HSE06 gives PbSn2S3 (P-3m1) (at the lattice parameters of PbSn2Se3) a calculated bandgap of 0.38 eV.

r2SCAN gives LaAuS2 (P2_1/m) (remark: doubtful) a mh* (harmonic average over directions) of 0.412 m₀.

PBEsol predicts that AgSbSe (C2/m) (at the lattice parameters of AgSbTe) has an electronic DOS in a window of about ±0.2 eV centered on the Fermi energy of 0.305 states/eV per atom.

PBEsol predicts that zinc-blende magnesium telluride (under uniaxial strain of -1% in the [110] direction) has an E(ε) − E(0) of 0.355 meV/atom and a tension-positive uniaxial stress of -0.338 GPa.

SevenNet-l3i5 (machine-learned potential) gives La2TeS (R-3m) an elastic constant C44 of 42.02 GPa, a Poisson's ratio (Hill) of 0.321, a polycrystalline longitudinal sound velocity of 3.861 km/s, a speed of sound (shear waves, polycrystal) of 1.984 km/s and a ΘD (elastic) of 213.7 K.

r2SCAN gives VW2CN2 (Amm2) a room-temperature resistivity of 19.3 μΩ·cm.

HSE06 predicts that TaNbAs2 (Pc) (remark: doubtful: it includes the strain energy of another functional's geometry) has an energy relative to the composition-weighted average of NbAs and TaAs in their I41md forms of -2.240 meV/atom.

PET-MAD-S 1.6 (machine-learned potential) gives Cd2SnGeN4 (I-4) a frequency of the lowest Γ-point optical mode (negative values denote imaginary frequencies) of 111.5 cm⁻¹.

LDA gives germanium monosulfide (GeS) (Pmn2_1) (remark: doubtful) a mean atomic volume of 18.9 Å³/atom. As measured, GeS (Pnma) has a volume of 20.48 Å³/atom (diffraction).

GW (G₀W₀@r2SCAN) gives BeZn2CdS4 (P-42m) (at the lattice parameters of BeZn2CdSe4) a calculated lowest direct band-gap energy E_dir of 2.982 eV.

PBEsol predicts that CdZn4O5 (I-4m2) has a formation enthalpy of -1.36 eV atom⁻¹.

PBEsol gives V4GaSiC2 (P-6m2) an elastic constant C33 of 341.8 GPa, an elastic constant C44 of 176.2 GPa, a Poisson's ratio (Hill) of 0.231, a polycrystalline longitudinal sound velocity of 8.023 km/s, a speed of sound (shear waves, polycrystal) of 4.746 km/s and a ΘD (elastic) of 697.5 K.